Simulation summary

Formula & Space group & Case & Theory & Remark & Result & experimental value \\
\hline
Nb$_2$Re$_2$Se$_5$Te$_3$ & P3m1 & - & GAM & - & average DOS within approximately ±0.4 eV of the Fermi level 0.732 states/eV per atom; spin polarisation in the vicinity of the Fermi level 10.70 % & - \\
Sc$_4$AuHgC$_2$ & P$\bar{6}$m2 & - & PET-OMAD-S (machine-learned potential) & - & E$_{form}$ -0.60 eV/atom & - \\
Co2Ni3Pt5Cu6 & P1 & P1 order with 47% unlike pairs & GGA-PBEsol & - & E$_{form}$ 0.00 eV/atom & - \\
ZrOs$_2$Sn & Fm$\bar{3}$m & - & DFT-LDA & - & softest optical mode frequency at q = 0 (negative if unstable) 168.2 cm-1 & - \\
dizirconium silicide & Pnma & +2.4% equibiaxial strain in (001), other strain components zero & mBEEF & - & average DOS within approximately ±0.4 eV of the Fermi level 0.897 states/eV per atom & - \\
VOI & P2/c & - & optB88-vdW & - & magnetic moment 0.00 Bohr magnetons per atom & - \\
Mo$_2$VS$_3$Se$_3$ & Cm & - & vdW-DF-cx & - & average DOS within approximately ±0.2 eV of the Fermi level 0.414 states/eV per atom & - \\
Co$_3$Pt$_2$Ni & P3m1 & cell parameters taken from Ru$_3$Pt$_2$Ni & GGA-PBEsol & - & average DOS within approximately ±0.2 eV of the Fermi level 1.133 states/eV per atom; spin polarisation in the vicinity of the Fermi level -67.08 %; maximum spin magnetic moment on a single atom 1.993 μ_B & - \\
Ba2AgLiTe2F2 & P-4m2 & - & DD-RSH-CAM & - & calculated electronic band gap 3.41 eV & - \\
hexagonal ordered Co$_{3}$Al$_{0.5}$Ga$_{0.5}$Si$_{2}$ & P6/mmm & - & HSE & doubtful & magnetic moment 0.23 Bohr magnetons per atom & - \\
CsMgF3 & Pm-3m & started as I4/mcm & AFQMC & - & atomic volume 14.7 A^3/atom & - \\
Zr$_5$W$_2$ & R$\bar{3}$m & - & r²SCAN+D3(BJ)-ATM+SOC & - & calculated electronic band gap 0.00 eV & - \\
Mg$_4$PtCu$_3$ & P4/mmm & - & SevenNet-0 (machine-learned potential) & - & atomic volume 15.7 A^3/atom & - \\
Li$_3$Zn & Fm$\bar{3}$m & - & PET-OMAD-S (machine-learned potential) & - & K$_0$ 25 GPa & - \\
germanium disulfide & P4$_2$/nmc & +3% uniaxial strain parallel to [001] & HSE06+D3 & - & atomic volume 23.7 A^3/atom & unstrained GeS2 (I-42d): volume = 22.88 Å³/atom (diffraction) \\
RuCo$_2$NiAl$_4$ & P4/mmm & - & SevenNet-0 (machine-learned potential) & - & c$_{44}$ 79.31 GPa; polycrystalline Poisson's ratio ν (Hill average) 0.369; longitudinal sound speed in the polycrystalline material 6.344 km/s; v$_t$ (polycrystal) 2.889 km/s; Debye characteristic temperature from elastic data 420.2 K & - \\
Co$_2$PdPt$_4$ & I4mm & cell parameters taken from Co$_2$PdNi$_4$ & r²SCAN & - & average DOS within approximately ±0.2 eV of the Fermi level 0.806 states/eV per atom; spin polarisation in the vicinity of the Fermi level -17.22 %; maximum spin magnetic moment on a single atom 1.859 μ_B & - \\
Cs$_2$AgAuCl$_6$ & I4/mmm & uniaxial ε_[001] = +2.4%, ε$_⊥$ = 0 & optB88-vdW & - & calculated electronic band gap 0.62 eV & - \\
Cs2SH2Br4 & I4/mmm & - & HSE & - & mass density 3.385 g/cm3; mean distance to the closest neighbouring atom 2.468 angstrom; lattice constant a 7.614 angstrom; lattice constant c 10.48 angstrom; mean radius of the first coordination shell around the hydrogen site 1.627 angstrom & - \\
C$_{10}$H$_{16}$N$_2$O$_2$ & P$\bar{1}$ & at a pressure of 1.5 GPa & HSE06+D3(BJ) & - & calculated smallest direct gap 4.131 eV & - \\
MgCu2-type ScNi$_2$ & - & +1% uniaxial strain parallel to [001] & DFT-LDA & - & average DOS within approximately ±0.2 eV of the Fermi level 0.725 states/eV per atom & - \\
Au$_2$CuPbTe$_4$ & I$\bar{4}$2m & - & rMS-RPBEl & - & average DOS within approximately ±0.2 eV of the Fermi level 0.500 states/eV per atom & - \\
Zn$_4$Hg$_3$Se$_3$Te$_4$ & R3m & - & SG4 & - & atomic volume 28.2 A^3/atom & - \\
BaCaN4 & C2 & - & GGA-PBEsol & - & average DOS within approximately ±0.2 eV of the Fermi level 0.432 states/eV per atom & - \\
Na$_2$TcF$_6$ & P$\bar{3}$m1 & - & r²SCAN & - & lattice constant a 5.529 angstrom; lattice constant c 4.167 angstrom; mass density 3.882 g/cm3; mean distance to the closest neighbouring atom 2.037 angstrom & - \\
Cs$_4$HClBr$_2$ & P2/m & - & r²SCAN-L & doubtful & average electron effective mass 0.70 m_e & - \\
Cs$_2$Se$_5$ & C2/m & - & r²SCAN & - & mass density 4.465 g/cm3; mean distance to the closest neighbouring atom 2.781 angstrom; lattice constant a 11.76 angstrom; cell parameter along the b axis 8.819 angstrom; lattice constant c 5.266 angstrom; β (conventional cell) 115.9 degrees & - \\
AlB$_2$N$_2$Sb & P3m1 & - & rSCAN & - & average DOS within approximately ±0.2 eV of the Fermi level 0.144 states/eV per atom & - \\
LuFeGa$_5$ & P4/mmm & - & GGA-PBEsol & - & average DOS within approximately ±0.2 eV of the Fermi level 0.422 states/eV per atom & - \\
PtN$_2$O$_2$ & R$\bar{3}$m & - & rSCAN & doubtful: it includes the strain energy of another functional's geometry & E$_{form}$ -0.33 eV/atom & - \\
Hf5Ga3 & P4/mmm & - & N12 & - & E$_{form}$ -0.39 eV/atom & Hf5Ga3 (P63/mcm): formation enthalpy = -363.2 kJ/mol (298 K, direct synthesis calorimetry) \\
Mg2AlSbN4 & Pmn21 & -0.75% uniaxial strain along [001] & PET-OMat-S+D3(BJ) (machine-learned potential) & - & atomic volume 12.5 A^3/atom & - \\